Simulation summary

AuPd3 (#139) by DFT (PBEsol) => density of electronic states g(E) within roughly 0.2 eV on either side of the Fermi level 1.617 states/eV per atom, mean Fermi velocity ⟨v_F⟩ 2.411 10⁵ m/s
Pt9NbSc2 (#123) by r2SCAN meta-GGA => density of electronic states g(E) within roughly 0.4 eV on either side of the Fermi level 0.382 states/eV per atom
HgCd4MgTe6 (#8), neutral V_Te defect (site 6 of 6), 36-atom supercell, elemental reference states by r2SCAN meta-GGA => E_f 2.03 eV
AlAu2La2(100) (#127), slab thickness = 11.8 Å by optB88-vdW => workfunction 2.18 eV
ordered ZrSe1.5Te0.5, neutral V_Te defect in a sheet, periodic cell with 36 atoms by DFT (PBEsol) (remark: doubtful) => workfunction 4.92 eV
TiGe2 (P6222), (0001) surface, 11.3 Å film by PET-MAD-S 1.6 (machine-learned potential) => specific surface energy 1.48 J/m2
Bi2SrO4 (#12), P_O defect (site 2 of 4), 1 out of 16 by HSE06 hybrid DFT (remark: doubtful: it includes the strain energy of another functional's geometry) => substitution energy 4.26 eV
CsCl-type nickel monoaluminide, Co_Al defect, 1 out of 16 by DFT-LDA => density of electronic states g(E) within roughly 0.4 eV on either side of the Fermi level 0.505 states/eV per atom, net μ_spin per cell 0.000 Bohr magnetons, largest atomic spin magnetic moment 0.000 Bohr magnetons
tetrataenite (NiFe), (110) facet, slab thickness = 7.0 Å by DFT (PBEsol) => workfunction 4.73 eV
HoNa3Cl6(010) (#14), slab thickness = 3.6 Å by HSE06 hybrid DFT => calculated bandgap 3.89 eV
barite (barium sulphate), (001) facet, slab thickness = 10.7 Å by r2SCAN meta-GGA => ionization potential (IP) 6.92 eV
BaLa2Co (P-3m1) by PET-OMat-S (machine-learned potential) => volume per atom 37.5 Å3/atom
AlTi17S18 (#160) by r2SCAN meta-GGA => density of electronic states g(E) within roughly 0.4 eV on either side of the Fermi level 0.327 states/eV per atom
KRbAl2As2O (P-1) by SevenNet-0+D3(BJ) (machine-learned potential) => G_Hill 13.11 GPa, aggregate Young's modulus Y (VRH) 33.66 GPa, max. Γ phonon freq. (computed cell) 658.7 1/cm, ΔE_mix vs. C2/m Rb2Al2As2O and C2/m K2Al2As2O 1.549 meV/atom, isotropic Poisson ratio (VRH) 0.284, polycrystalline P-wave velocity 3.524 km s⁻¹
eulytite (bismuth orthosilicate), Ga_Bi defect, 1 out of 8 by HSE06 hybrid DFT => calculated width of the largest electronic gap close to E_F 4.537 eV, calculated energy separation between the highest filled and lowest empty states 4.537 eV; vs observed: undoped Bi4Si3O12 (I-43d): optical gap = 4.35 eV (single crystal, transmission cut-off wavelength)
SnPbSeTe (#166), Sb_Te defect (next to 6 Pb), 1 out of 8 by DFT (PBEsol) => calculated energy separation between the highest filled and lowest empty states 0.000 eV